Crystal	System	Theory	Remark	Result	expt.
tetragonal rutile stannic oxide	-	r2SCAN	-	C44 99.99 GPa; ν (Hill average) 0.295; polycrystalline P-wave velocity 7.032 km s⁻¹; transverse acoustic velocity v_T in polycrystalline form 3.793 km s⁻¹; Debye temperature Θ_D from the average sound velocity 548.5 K	C44 103 GPa (single crystal, ultrasonic pulse superposition), Poisson's ratio 0.29 (single crystal, Voigt-Reuss-Hill average of ultrasonic elastic constants), longitudinal speed of sound 7.02 km/s (rutile), transverse speed of sound 3.81 km/s, Debye temperature 555 K (single crystal, from elastic constants, from ultrasonic elastic constants)
Ti2PSe2	sheet	TM	doubtful: it includes the strain energy of another functional's geometry	heat of formation -1.17 eV/atom	-